Simulation summary

When Cu2PbSnS5 (P3m1) is calculated with rev-vdW-DF2, the crystallographic density D_x is 5.812 g/cc, the mean nearest-neighbor separation is 2.532 Å, the cell parameter a is 3.709 Å, the lattice parameter c is 14.71 Å and the mean radius of the first coordination shell around the sulfur site is 2.537 Å.
When Au2P3 (C2/m) is calculated with PW91, the calculated energy band gap is 0.00 eV.
We ran DFT (r2SCAN) on LaNbO4 (Pmc21) and found that its calculated minimum direct band gap is 3.378 eV. Experiment gives LaNbO4 (monoclinic fergusonite, C2/c) a band gap of 4.35 eV (powder, UV-vis diffuse reflectance).
We ran PBE+U on MnV2SnO6 (P21/m) and found that its magnetic moment per atom is 0.10 μB/atom.
We ran DFT (PBE) on NaSb (P21/c) (uniaxially strained by -1.5% along [100]) and found that its calculated energy band gap is 0.37 eV. As measured, unstrained NaSb (monoclinic, P21/c) has a band gap of 0.8 eV (approximate).
We ran DFT (PBEsol) on indium(I) iodide (InI) (Cmcm) (remark: without LO-TO splitting) and found that its highest optical phonon frequency at Γ is 88 cm^-1.
When a 2D sheet of BiSbS3 is calculated with DFT (PBEsol), the calculated energy band gap is 0.78 eV.
When RbO (P-62m) (cell parameters taken from KO) is calculated with DFT (PBEsol), the mean nearest-neighbor separation is 2.087 Å and the average nearest-neighbor distance at the 6-coordinate Rb site is 2.715 Å.
We ran DFT (PBEsol) on ordered Ge1.5Si1.5N4 (R3) (+1.5% uniaxial deformation along [0001], cell otherwise fixed) (remark: doubtful) and found that its direction-averaged hole mass m_h (harmonic mean) is 1.329 m₀ and its strain energy is 3.211 meV/atom.
When Cu3Se2 (P4mm) is calculated with DFT (PBE), the near-Fermi-level density of states (DOS, window half-width ≈ 0.2 eV) is 0.487 states/eV per atom.
We ran DFT (PBEsol) on Cd2HgSeTe2 (P3m1) ((0001) plane strained biaxially by +0.75%) and found that its volume is 32.7 A^3/atom.
We ran hybrid DFT (HSE06) on B1 lead(II) selenide ((001) plane strained biaxially by -0.8%) and found that its calculated minimum direct band gap is 0.831 eV. In the lab, unstrained PbSe (rocksalt, Fm-3m) shows a smallest direct gap of 0.29 eV (300 K).
When TaRu2Al (P4/mmm) (strained +5.4% in shear between [100] and [001]) is calculated with DFT (PBE) (remark: without LO-TO splitting), the highest optical phonon frequency at Γ is 359 cm^-1.
When Mg2CdHg2Se5 (I-4m2) is calculated with MACE-MPA-0 (machine-learned potential), the incompressibility is 40 GPa.
We ran vdW-DF-cx on Cd3SnSe4 (Cmmm) and found that its near-Fermi-level density of states (DOS, window half-width ≈ 0.2 eV) is 0.144 states/eV per atom.
We ran LDA (VWN) on manganese distannide (MnSn2) (I4/mcm) ((100) plane strained biaxially by -2.25%) and found that its near-Fermi-level density of states (DOS, window half-width ≈ 0.2 eV) is 0.602 states/eV per atom, its spin polarization near the Fermi level is -29.49 % and its max. atomic spin moment m_s is 1.946 Bohr magnetons. Experimentally, unstrained MnSn2 (tetragonal, I4/mcm) has an ordered moment of 2.33 μB (for Mn, 4.2 K).
We ran DFT (PBEsol) on BaNi2AsSb (I4mm) and found that its cell parameter a is 4.267 Å, its lattice parameter c is 11.49 Å, its crystallographic density D_x is 7.164 g/cc and its mean nearest-neighbor separation is 2.593 Å.
We ran PBE+D3(BJ) on BeGeS3 (R3m) ((0001) plane strained biaxially by -2.4%) and found that its strain energy is 17.81 meV/atom and its mean in-plane normal stress in the tension-positive convention is -6.602 GPa.
We ran DFT (r2SCAN) on KNaNiF4 (Fmm2) (-1.5% biaxial (001) strain at constant perpendicular cell length) and found that its mean nearest-neighbor separation is 2.091 Å, its shortest center-to-vertex distance in the K coordination polyhedron is 2.431 Å and its longest K–X distance (X = first-shell neighbor) is 2.757 Å.
We ran optB88-vdW on TaSnS2Se2 (P-6m2) and found that its calculated energy band gap is 0.00 eV.
When AgNiAl2 (R3m) is calculated with DFT (PBE), the near-Fermi-level density of states (DOS, window half-width ≈ 0.2 eV) is 0.496 states/eV per atom, the average v_F is 5.272 10⁵ m/s, the directionally averaged bare plasma frequency is 6.161 eV, the Drude plasma frequency for light polarized in the basal plane is 6.047 eV, the Drude plasma energy ħω_p along the c axis is 6.383 eV and the (ρλ)_avg over directions is 9.505 10⁻¹⁶ Ω m².
We ran PET-OMat-S (machine-learned potential) on Au4PbSiP4 (Amm2) (remark: without LO-TO splitting) and found that its highest optical phonon frequency at Γ is 504 cm^-1.
We ran MACE-MPA-0+D3(BJ) (machine-learned potential) on Cd2HgS3 (Imm2) ((001) plane strained biaxially by -2.25%) and found that its lowest optical phonon frequency at Γ (imaginary shown as negative) is 26.73 cm^-1.
When GdRu6GaGe5 (P6mm) is calculated with PBE+U, the heat of formation is -0.26 eV/atom.
We ran DFT (PBE) on Li2SnN2 (P-3m1) (uniaxially strained by +1% along [0001]) and found that its one-third of the trace of the high-frequency dielectric tensor is 6.199, its orientationally averaged refractive index in the long-wavelength limit is 2.490 and its birefringence (n_e − n_o) is -0.285.
We ran EAM (force field) on TiCuAl4 (Amm2) (+1% biaxial (001) strain at constant perpendicular cell length) and found that its strain energy is 1.711 meV/atom and its mean in-plane normal stress in the tension-positive convention is 1.665 GPa.
We ran DFT (LDA) on Ca3Cu2O4Cl2 (I4/mmm) (uniaxially strained by -2.4% along [001]) and found that its near-Fermi-level density of states (DOS, window half-width ≈ 0.4 eV) is 0.144 states/eV per atom.
When cadmium thiogallate (CdGa2S4) is calculated with HSE06@PBE, the calculated minimum direct band gap is 2.991 eV. In the lab, it shows a smallest direct gap of 3.44 eV (direct, optical absorption).
We ran DFT (PBE) on V2PtNiSi4 (Pm) and found that its near-Fermi-level density of states (DOS, window half-width ≈ 0.2 eV) is 0.456 states/eV per atom.
We ran r²SCAN+D3(BJ)-ATM on ordered Ta0.25Nb0.75Se2 (P2/m) and found that its near-Fermi-level density of states (DOS, window half-width ≈ 0.4 eV) is 0.611 states/eV per atom.
When ordered Cd0.5Mg0.5O (R-3m) is calculated with DFT (PBEsol), the incompressibility is 148 GPa.
We ran BLYP on HfOHCl (Pmm2) and found that its volume is 15.4 A^3/atom.